## ZrTiTa2V4Ge4 [Pmm2, No. 25], 2/2 superlattice
DFT (PBEsol) results
volume per atom: 15.3 Å^3/atom

## Ni6MnBi [Fm-3m, No. 225], 1/1 superlattice
DFT (LDA) results
volume per atom: 11.8 Å^3/atom

## TaFe2Ni2Zn [Imm2, No. 44], 1/1 superlattice
DFT (r2SCAN) results
remark: doubtful
volume per atom: 12.6 Å^3/atom

## Pb2CdS3 [Immm, No. 71]
DFT (r2SCAN) results
volume per atom: 24.5 Å^3/atom

## BaSr3In4As4 [I4mm, No. 107]
PET-MAD-S 1.6 (machine-learned potential) results
volume per atom: 31.9 Å^3/atom

## HfZrAl [Amm2], 1 + 1 superlattice
DFT (PBEsol) results
volume per atom: 19.7 Å^3/atom

## FeCo2Ni2 [P4/m, No. 83], 1/1 superlattice
MACE-MPA-0 (machine-learned potential) results
volume per atom: 11.2 Å^3/atom

## U2SOTe2 [P-4m2, No. 115], 1/1 superlattice
DFT (PBEsol) results
volume per atom: 21.4 Å^3/atom

## NiRuAl3 [Cmme, No. 67], 2/2 superlattice
hybrid DFT (HSE06) results
volume per atom: 13.0 Å^3/atom

## LaYScGaC [Pmm2, No. 25], 2/2 superlattice
DFT (r2SCAN) results
volume per atom: 22.8 Å^3/atom

## AgAuGa2S4 [I-4], 1 + 1 superlattice
DFT (r2SCAN) results
volume per atom: 21.3 Å^3/atom

## Na2SrSeS [P3m1, No. 156], 1/1 superlattice
DFT (r2SCAN) results
volume per atom: 26.1 Å^3/atom

## TaSi2 [Fddd, No. 70]
hybrid DFT (HSE06) results
volume per atom: 14.5 Å^3/atom
experiment: TaSi2 (P6422): volume = 14.47 Å³/atom (diffraction)

## LaYIr2Zn [Pmmn, No. 59], 2/2 superlattice
DFT (PBEsol) results
volume per atom: 20.4 Å^3/atom

## CoZnGe [Amm2, No. 38]
DFT (r2SCAN) results
volume per atom: 14.4 Å^3/atom

## Cs2NiRhS4 [P2/m, No. 10], 3/3 superlattice
HISS results
volume per atom: 22.2 Å^3/atom

## Ti2Co3Ir3 [R-3m, No. 166], 1/1 superlattice
SevenNet-l3i5 (machine-learned potential) results
volume per atom: 13.4 Å^3/atom

## Mo3WTe2S2Se4 [Pm, No. 6], 4/4 superlattice
rev-vdW-DF2 results
volume per atom: 21.2 Å^3/atom

## Cu6InSn [P4/mmm], 1 + 1 superlattice
vdW-DF3-opt1 results
volume per atom: 13.8 Å^3/atom

## TiRh4ZnCdAl [P4mm, No. 99], 2/2 superlattice
DFT (PBEsol) results
volume per atom: 14.1 Å^3/atom

## galena (PbS) [Fm-3m, No. 225]
DFT (PBEsol) results
volume per atom: 25.6 Å^3/atom
experiment: volume = 25.86 Å³/atom (120 K, diffraction)

## CsRbH2Te2 [P21/m, No. 11], 2/2 superlattice
DFT (r2SCAN) results
volume per atom: 37.8 Å^3/atom

## Na2SiO3 [Cmc21]
DFT (LDA) results
volume per atom: 12.2 Å^3/atom
experiment: volume = 12.58 Å³/atom (diffraction)

## TiSe2 [Fd-3m, No. 227]
DFT (r2SCAN) results
volume per atom: 22.6 Å^3/atom
experiment: TiSe2 (P-3m1): volume = 21.80 Å³/atom (diffraction)

## HfCuGa [P63/mmc, No. 194]
DFT (r2SCAN) results
volume per atom: 16.0 Å^3/atom

## LiCuAl2S4 [I-4, No. 82]
DFT (PBEsol) results
volume per atom: 18.8 Å^3/atom

## MgCd2Al [Cmcm, No. 63]
PET-OMAD-S (machine-learned potential) results
volume per atom: 20.0 Å^3/atom

## KBaP [F-43m, No. 216]
vdW-DF-cx results
volume per atom: 36.0 Å^3/atom

## Ta2AsP [Pmm2, No. 25], 2/2 superlattice
DFT (PBEsol) results
volume per atom: 16.3 Å^3/atom

## Hf4ZrTiN2 [Cmmm, No. 65], 2/2 superlattice
hybrid DFT (HSE06) results
volume per atom: 17.1 Å^3/atom

## Cs2HfF4Br2 [C2/m, No. 12]
DFT (r2SCAN) results
volume per atom: 28.3 Å^3/atom

## YCoFeGe2 [I-4m2]
LAK results
volume per atom: 16.2 Å^3/atom